Computed values

compound & space group & system & method & remark & result & lab value \\
\hline
Hf2VRh & P4/mmm & (110) surface, 6.8 Å film & DFT (PBEsol) & - & work function φ 4.33 eV & - \\
LaSbTe & P4/nmm & neutral La vacancy, 24-atom cell & DFT (PBE) & doubtful & DOS near E$_{F}$ (about ±0.4 eV) 0.524 states/eV per atom & - \\
AgLiCl$_{2}$ & P4/mmm & - & DFT (PBEsol) & - & ε$_{∞}$ (isotropic average) 4.258; n$_{∞}$ (orientational average) 2.063 & - \\
bulk Janus 3R-MoSSe & - & nanosheet, 4 layers & PBE+D3(BJ) & - & cleavage energy E$_{cl}$ 0.66 J m⁻² & - \\
Suzuki-type Li6MgCl8 & Fm-3m & neutral Cl vacancy (6-fold site), 30-atom cell & HSEsol & - & calculated largest gap near E$_{F}$ 4.388 eV; calculated HOMO-LUMO gap 0.960 eV; total magnetization of the cell 0.998 μB; maximum spin magnetic moment on a single atom 0.019 μB & - \\
CdZnSeTe & R3m & neutral Cd-on-Te antisite, 28-atom cell, from the pure elements & DFT (PBE) & doubtful: it includes the strain energy of another functional's geometry & ΔE$_{f}$ 3.46 eV & - \\
Al$_{2}$GaAs$_{3}$ & Imm2 & Li$_\text{i}$[0], 30-atom cell, from the pure elements & PBE+D3(BJ) & doubtful: it includes the strain energy of another functional's geometry & ΔE$_{f}$ 0.25 eV & - \\
SnIn$_{2}$SiO$_{7}$ & Cm & - & DFT (PBEsol) & - & a-axis length 6.563 angstrom; unit-cell parameter b 8.876 angstrom; cell length c 5.124 angstrom; mass density 5.531 g/cc; mean nearest-neighbour distance 1.835 angstrom; mean interatomic distance between tin and its 4 nearest neighbouring atoms 1.968 angstrom & - \\
BiCsO$_{3}$ & Pm$\bar{3}$m & - & MACE-MPA-0 (machine-learned potential) & - & Hill-averaged shear modulus G$_{H}$ 40.60 GPa; E$_{VRH}$ 100.3 GPa; second-order elastic constant C$_{11}$ 117.0 GPa; second-order elastic constant C$_{12}$ 35.97 GPa; second-order elastic constant C$_{44}$ 40.68 GPa; Poisson's ratio (Voigt–Reuss–Hill average) 0.235 & - \\
lautite (CuAsS) & - & - & PET-MAD-S 1.6 (machine-learned potential) & - & cell volume per atom 19.3 Å3/atom & volume = 19.35 Å³/atom (298 K, diffraction) \\
B2 AuLu (110) surface & - & 14.8 Å film & WC & - & work function φ 3.60 eV & - \\
Bi$_{2}$SbTe$_{3}$ & P3m1 & V$_\text{Te}$[0] (site 4 of 6), 36-atom cell, from the pure elements & revPBE+D3(BJ) & doubtful: it includes the strain energy of another functional's geometry & ΔE$_{f}$ 2.12 eV & - \\